Calculated properties

DFT-PBE gives TiPbO<sub>2</sub>S (Amm2, orthorhombic) (at 4 GPa) a cell volume per atom of 16 Å³ per atom. CHGNet 0.3.0 (machine-learned potential) gives TiWO<sub>4</sub> (Cmmm, orthorhombic) (remark: doubtful: it relaxed to a cell whose proportions differ from the given one's by over 8%) a cell volume per atom of 12 Å³ per atom. MACE-MPA-0 (machine-learned potential) gives delta-titanium dihydride (Fm-3m, cubic) (at 1.5 GPa) a cell volume per atom of 7 Å³ per atom. Experiment gives TiH2 (Fm-3m) at ambient pressure a volume of 7.25 Å³/atom (diffraction). DFT-PBE predicts that NiPt (P4/nmm, tetragonal) has a cell volume per atom of 13 Å³ per atom.